WC gives Cu1 Na1 S1 (space group P4/nmm, no. 129) (+1% biaxial strain in the (001) plane) a hole mass (harmonic mean over directions) of 0.273 m_e. GGA-PBE gives Al1 Ta1 (space group P4/mmm, no. 123) a volume of 17 Å³/atom. GGA-PBEsol gives Mo1 N1 (space group P63/mmc, no. 194) (+1.6% uniaxial strain along [0001]) a volume of 10 Å³/atom. In the lab, unstrained Mo1 N1 (P63mc) shows a volume of 10.01 Å³/atom (diffraction). PBE+U predicts that Co4 O9 Ta2 (space group P-3c1, no. 165) has a formation energy of -2.3 eV/atom. GGA-PBEsol predicts that monoclinic Ba2BiTaO6 (-1.5% biaxial strain in the (100) plane, other dimensions held) has an energy relative to the unstrained cell of 8.331 meV/atom and a mean in-plane stress, positive in tension of -5.559 GPa. GW (G₀W₀@PBE) gives tetragonal BaTiO3 (space group P4mm) a calculated smallest direct gap of 3.843 eV. Experimentally, it has a smallest direct gap of 3.13 eV (tetragonal, single crystal, 298 K, from k^2 extrapolation, optical absorption edge). GGA-PBE predicts that Co6 In3 Li2 Pd2 (space group P63/mmc, no. 194) has a net magnetic moment of 0.0 μB/atom. PBE+D3(BJ) gives P2 Pb1 Si1 (space group P3m1, no. 156) (at 4 GPa) a lattice constant a of 3.626 Å, a lattice constant c of 8.074 Å, a density of 5.367 g/cm³, a mean distance to the nearest neighbour of 2.322 Å, a shortest distance from P to its first shell of neighbours of 2.188 Å and a longest distance from P to its first shell of neighbours of 2.297 Å. HSE predicts that InGaBAs3 (space group P3m1) has a calculated band gap of 0.0 eV. GGA-PBEsol gives Hf1 Mo1 O4 (space group Cmmm, no. 65) (at 8 GPa) a lattice constant a of 6.585 Å, a lattice constant b of 6.587 Å, a lattice constant c of 3.176 Å, a density of 8.159 g/cm³, a mean distance to the nearest neighbour of 2.006 Å and a mean distance from the Mo site to its 6 nearest neighbours of 2.003 Å. rVV10 gives Cd1 Pb1 Se2 (space group P-6m2, no. 187) (remark: doubtful) a density of states within about 0.2 eV of the Fermi level of 0.357 states/eV per atom. MACE-MPA-0 (machine-learned potential) gives Mn3 O7 P1 (space group R3m, no. 160) a lowest optical phonon at the zone centre (negative if imaginary) of -84.61 cm⁻¹. GGA-PBEsol predicts that PdCoSi (space group P-62m) has a net magnetic moment of 0.1 μB/atom. PBE+D2 gives Ga1 S1 (space group P63mc, no. 186) a calculated band gap of 1.5 eV. Experimentally, Ga1 S1 (β) has a band gap of 2.5 eV (indirect). mBJ gives wolframite-type NiWO4 (+1.5% biaxial strain in the (001) plane, other dimensions held) (remark: doubtful: the k-points may have missed a band edge, or a crossing of bands) a calculated band gap of 3.1 eV. As measured, unstrained NiWO4 (monoclinic wolframite, P2/c) has a band gap of 3.0 eV (powder, 300 K, optical absorption). PET-OMat-S (machine-learned potential) gives TiWO5 (space group Pmn21) a bulk modulus of 158 GPa. GGA-PBEsol predicts that y-Y2Si2O7 has a formation energy of -3.3 eV/atom. GGA-PBE gives CsCl-type GdZn a volume of 23 Å³/atom. In the lab, GdZn (Pm-3m) shows a volume of 23.68 Å³/atom (diffraction). PET-OMat-S (machine-learned potential) gives Cu1 Ta1 (space group R-3m, no. 166) an elastic constant C44 of 50.50 GPa. GGA-PBEsol gives C2 Nb1 Si1 (space group R3m, no. 160) a volume of 12 Å³/atom. HSE gives S4 Sn1 Ti1 (space group P3m1, no. 156) (at 1.5 GPa) a calculated band gap of 1.0 eV. DFT-LDA predicts that Ba3Sn2As4 (space group P21/c) (+3.6% uniaxial strain along [001]) has an energy relative to the unstrained cell of 6.257 meV/atom and a uniaxial stress, positive in tension of 1.817 GPa. GGA-PBE gives Ca1 Cu2 O4 Sr1 (space group I4/mmm, no. 139) (+1% biaxial strain in the (001) plane) (remark: doubtful) a mean in-plane stress, positive in tension of 3.577 GPa. GGA-PBEsol predicts that Co1 Na2 O4 Pb1 (space group C2/m, no. 12) has a largest spin moment on one atom of 2.588 μB. GGA-PBE gives Al3 Rh1 (space group Pm-3m, no. 221) a bulk modulus of 138 GPa. GGA-PBE gives Ir1 Mg3 (space group P63/mmc, no. 194) a density of 6.265 g/cm³, a mean distance to the nearest neighbour of 2.808 Å, a lattice constant a of 5.916 Å, a lattice constant c of 4.637 Å and a mean distance from the Mg site to its 12 nearest neighbours of 2.928 Å. When it is measured, a = 4.549, c = 8.229 Å (diffraction). r²SCAN+D3(BJ)-ATM gives Mg1 O2 Sn1 (space group Imma, no. 74) (Imm2 order) an energy relative to the Imma order of -0.002 meV/atom. GGA-PBEsol gives Rb2GeS3 (space group C2/m) a calculated smallest direct gap of 2.240 eV. DFT-LDA gives cubic WO3 a calculated band gap of 0.5 eV. Experimentally, WO3 (phase not stated) has a band gap of 2.8 eV (orthorhombic). r²SCAN predicts that Hf3 O8 Sn1 (space group P-4m2, no. 115) (at 2 GPa) has a change in volume of -1.070 %. r²SCAN gives Cr1 Mn3 Te4 (space group C2/m, no. 12) (remark: doubtful: it includes the strain energy of another functional's geometry) a formation energy of -0.5 eV/atom. MACE-MPA-0+D3(BJ) (machine-learned potential) gives Mo4S4SeTe3 (space group P3m1) (+3% shear strain between [11-20] and [1-100]) an energy relative to the unstrained cell of 4.025 meV/atom and a shear stress of 2.121 GPa.